First-principles data

Crystal & Symmetry & Case & Method & Calculated bandgap energy [eV] & experiment \\
\hline
monoclinic cadmium metasilicate & - & +2% uniaxial strain along [010], other dimensions held & HSEsol & 4.22 & unstrained CdSiO3 (P21/c): band gap 5.1 eV (powder, 10 K, synchrotron UV-VUV luminescence excitation edge) \\
LuScCu2O2Se2 & P4mm & - & TASK & 1.81 & - \\
magnesium orthostannate & Cmc2_1 & - & GW (G0W0@HSE06) & 5.30 & - \\
Au2CuPO4 & P1 & - & HSE06 hybrid DFT & 0.99 & - \\
ordered Ta0.5Nb0.5I3Br & C2 & - & rVV10 & 0.28 & - \\
ordered SrCd0.5Zn0.5OS & P3m1 & on the lattice of Ba2CdZnO2S2 & LDA+U & 1.85 & - \\
discandium carbide & P-3m1 & at 8 GPa & HISS & 0.00 & - \\
KInP2S7 & C2 & - & r²SCANh & 3.19 & - \\